BN in P42/mnm by r²SCAN+D4 => min. optical phonon freq. 249 cm-1, ω_max(Γ) with LO–TO splitting 1399 cm-1, total hyperbolic bandwidth 362 cm-1
PaO(IO₄) in Pna2₁ by HSE06 => theoretical smallest valence-to-conduction band separation at the same k-point 4.34 eV, theoretical band-gap energy (incl. SOC) 3.96 eV
Rb3TbCl6 in R3 by r²SCAN => theoretical density 2.90 g/cm^3, energy relative to competing phases 25 meV per atom
molybdenum diphosphide in P6̄m2 by r²SCAN => theoretical Eg 0.0 eV; vs measured: MoP2 (orthorhombic Cmc21): band gap 0 eV (metallic, no gap)